We ran PET-OMAD-S (machine-learned potential) on Ge3 N8 Si3 (R3) (remark: without LO-TO splitting) and found that its highest-frequency Γ mode without LO–TO splitting is 894 cm⁻¹.

We ran CHGNet 0.3.0+D3(BJ) (machine-learned potential) on zinc-blende SiGe (P = 6 GPa) (remark: without LO-TO splitting) and found that its highest-frequency Γ mode without LO–TO splitting is 376 cm⁻¹. In experiments on Si0.5Ge0.5 (diamond-type random alloy, Fd-3m), the highest zone-centre phonon is 490 cm⁻¹ (film, 300 K, Raman scattering).

When hexagonal close-packed Mg (P = 4 GPa) is calculated with SCAN (remark: without LO-TO splitting), the highest-frequency Γ mode without LO–TO splitting is 292 cm⁻¹. When Mg (hcp, P63/mmc) at ambient pressure is measured, the highest zone-centre phonon is 7.23 THz (290 K, Γ3+ mode, from force-constant fit to measured phonon data).

When Zr3Sn intermetallic (Fm-3m) (uniaxial [111] strain of +1.5%) is calculated with DFT-PBEsol (remark: without LO-TO splitting), the highest-frequency Γ mode without LO–TO splitting is 186 cm⁻¹.

We ran PET-MAD-S 1.6+D3(BJ) (machine-learned potential) on 1T-HfSe2 (P-3m1) (uniaxial [11-20] strain of -0.8%) (remark: without LO-TO splitting) and found that its highest-frequency Γ mode without LO–TO splitting is 233 cm⁻¹.

We ran DFT-PBEsol on Hf3TiO8 (hafnium titanium oxide) (P-43m) (remark: without LO-TO splitting) and found that its highest-frequency Γ mode without LO–TO splitting is 731 cm⁻¹.

We ran PET-OMat-S (machine-learned potential) on Fe2Co5Ni (P4/mmm) (remark: without LO-TO splitting) and found that its highest-frequency Γ mode without LO–TO splitting is 274 cm⁻¹.

We ran PET-OMat-S (machine-learned potential) on AgWO3 (silver tungsten oxide) (Pm-3m) (remark: without LO-TO splitting) and found that its highest-frequency Γ mode without LO–TO splitting is 605 cm⁻¹.

We ran PET-MAD-S 1.6+D3(BJ) (machine-learned potential) on ScGaZnO4 (scandium gallium zinc oxide) (R3m) (remark: without LO-TO splitting) and found that its highest-frequency Γ mode without LO–TO splitting is 674 cm⁻¹.

We ran PET-MAD-S 1.6 (machine-learned potential) on ReMoO6 (Cmmm) (remark: without LO-TO splitting) and found that its highest-frequency Γ mode without LO–TO splitting is 922 cm⁻¹.

When Cu2InSb (copper indium antimonide) (P4/mmm) is calculated with PET-OMat-S (machine-learned potential) (remark: without LO-TO splitting), the highest-frequency Γ mode without LO–TO splitting is 133 cm⁻¹.

We ran PET-MAD-S 1.6 (machine-learned potential) on Li2SrTa2S7 (lithium strontium tantalum sulfide) (I4/mmm) (remark: without LO-TO splitting) and found that its highest-frequency Γ mode without LO–TO splitting is 403 cm⁻¹.

When GaAs (gallium arsenide) (uniaxial [110] strain of +3%) is calculated with DFT-PBE (remark: without LO-TO splitting), the highest-frequency Γ mode without LO–TO splitting is 250 cm⁻¹. Experiment gives unstrained GaAs (F-43m) a highest zone-centre phonon of 269.1 cm⁻¹ (polycrystal, 295 K, micro-Raman).

We ran DFT-PBEsol on cubic Cs3Sb (remark: without LO-TO splitting) and found that its highest-frequency Γ mode without LO–TO splitting is 73 cm⁻¹.

We ran DFT-PBEsol on tetragonal ZrO2 (uniaxial [001] strain of -1.2%) (remark: without LO-TO splitting) and found that its highest-frequency Γ mode without LO–TO splitting is 655 cm⁻¹. Measurements on unstrained ZrO2 (tetragonal, P42/nmc) find a highest zone-centre phonon of 648 cm⁻¹ (powder, Raman spectroscopy).

When Ca3In2 intermetallic (P4/mbm) is calculated with AM05 (remark: without LO-TO splitting), the highest-frequency Γ mode without LO–TO splitting is 190 cm⁻¹.

We ran PET-OMAD-S (machine-learned potential) on Hf4ZrN5 (I4/m) (remark: without LO-TO splitting) and found that its highest-frequency Γ mode without LO–TO splitting is 554 cm⁻¹.

We ran PET-OMat-S (machine-learned potential) on matlockite-type BaFCl (P4/nmm) (remark: without LO-TO splitting) and found that its highest-frequency Γ mode without LO–TO splitting is 270 cm⁻¹.

We ran DFT (LDA) on Ga2AlAs3 (I-4m2) (remark: without LO-TO splitting) and found that its highest-frequency Γ mode without LO–TO splitting is 381 cm⁻¹.

When Sr2ScTaO6 (strontium scandium tantalum oxide) (P4/mmm) is calculated with MACE-MPA-0 (machine-learned potential) (remark: without LO-TO splitting), the highest-frequency Γ mode without LO–TO splitting is 786 cm⁻¹.

When InAlN2 (indium aluminum nitride) (P4/mmm) is calculated with PET-MAD-S 1.6+D3(BJ) (machine-learned potential) (remark: without LO-TO splitting), the highest-frequency Γ mode without LO–TO splitting is 676 cm⁻¹.

We ran PBE+D3 on InN (indium nitride) (P = 1.5 GPa) (remark: without LO-TO splitting) and found that its highest-frequency Γ mode without LO–TO splitting is 546 cm⁻¹. When InN (F-43m) is measured, the highest zone-centre phonon is 457 cm⁻¹ (film, Raman scattering).

We ran PET-OMAD-S+D3(BJ) (machine-learned potential) on Cd3SSeTe (Cm) (remark: without LO-TO splitting) and found that its highest-frequency Γ mode without LO–TO splitting is 289 cm⁻¹.

We ran DFT-PBEsol on Ruddlesden-Popper Sr2TiO4 (I4/mmm) (remark: without LO-TO splitting) and found that its highest-frequency Γ mode without LO–TO splitting is 557 cm⁻¹. Experiment gives Sr2TiO4 (I4/mmm) a highest zone-centre phonon of 578 cm⁻¹ (powder, Raman).

We ran DFT-PBEsol on As1 Ga2 P1 (Pmn21) (biaxially strained by +2% in the (001) plane, cell otherwise fixed) (remark: without LO-TO splitting) and found that its highest-frequency Γ mode without LO–TO splitting is 346 cm⁻¹.

We ran DFT-PBEsol on As1 Ga1 In2 Sb2 (Imm2) (remark: without LO-TO splitting) and found that its highest-frequency Γ mode without LO–TO splitting is 215 cm⁻¹.

When Zr3Ti2N5 (zirconium titanium nitride) (C2/m) is calculated with MACE-MPA-0 (machine-learned potential) (remark: without LO-TO splitting), the highest-frequency Γ mode without LO–TO splitting is 550 cm⁻¹.

When Ge3 Si1 (R3m) (biaxially strained by -1.2% in the (11-20) plane) is calculated with SevenNet-0 (machine-learned potential) (remark: without LO-TO splitting), the highest-frequency Γ mode without LO–TO splitting is 321 cm⁻¹.

We ran DFT-PBE on galena (PbS) (Fm-3m) (remark: without LO-TO splitting) and found that its highest-frequency Γ mode without LO–TO splitting is 36 cm⁻¹. Experiment gives it a highest zone-centre phonon of 65.04 cm⁻¹ (300 K, zone-centre TO phonon).

We ran DFT-PBEsol on Na3As-type Li3P (remark: without LO-TO splitting) and found that its highest-frequency Γ mode without LO–TO splitting is 489 cm⁻¹.

When Cs2SnI6 (Fm-3m) is calculated with DFT (r2SCAN) (remark: without LO-TO splitting), the highest-frequency Γ mode without LO–TO splitting is 158 cm⁻¹.

When MgAuP (magnesium gold phosphide) (P-62m) is calculated with DFT-PBE (remark: without LO-TO splitting), the highest-frequency Γ mode without LO–TO splitting is 303 cm⁻¹.